Simulation summary

| formula | symmetry | system | functional | remark | result | experiment |
|---|---|---|---|---|---|---|
| Ti4ReN2 | I4/mmm | spin-orbit: if heavy | Eliashberg theory (on r2SCAN's linear response, with PBEsol's spin-orbit correction) | - | coherence length ξ of the defect-free superconductor from r2SCAN, with any correction for spin-orbit interaction 3395 nm; electron–phonon coupling constant times mean square phonon energy (r2SCAN, including any spin–orbit correction) 530 meV² | - |
| PdCu<sub>3</sub> | I4/mmm | (112)-oriented surface | r2SCAN | - | surface formation energy 1.73 J m⁻² | - |
| ordered Mg<sub>0.5</sub>Zn<sub>0.5</sub>S | R3m | - | r2SCAN | - | bulk elastic modulus 68 GPa | - |
| PbVO<sub>3</sub> | P2<sub>1</sub>/m | - | r2SCAN+U | without LO-TO splitting | highest-frequency Γ mode without LO–TO splitting 903 cm⁻¹ | PbVO3 (P4mm): highest zone-centre phonon 874 cm⁻¹ (single crystal, polarized Raman at room temperature) |
| BaFe2O4 | P21 | temperature: 300 | Boltzmann equation in the hybrid HSE06 | without scattering by spins | average lattice thermal conductivity at 300 K from the Boltzmann transport equation (HSE06) 1.24 W/m-K; LTC in the most thermally resistive direction at 300 K from the phonon Boltzmann equation at the HSE06 level 1.20 W/m-K; κ<sub>L</sub>,max/κ<sub>L</sub>,min at 300 K (HSE06, BTE) 1.09 | - |
| ordered GeSe<sub>0.5</sub>S<sub>0.5</sub> | P2<sub>1</sub>/m | - | r2SCAN+D4 | - | volumetric mass density 4.71 g/cm³; decomposition energy ΔE<sub>d</sub> (compound minus competing phases) 23 meV atom⁻¹ | - |
| Rh<sub>2</sub>InP | Pmmn | - | r2SCAN | - | E<sub>f</sub> -0.73 eV per atom | - |
| Bi(CO<sub>3</sub>)F | Amm2 | - | HSE06 with spin-orbit coupling | - | Rashba contribution to the spin texture at the valence band edge (HSE06) 0.00 % | - |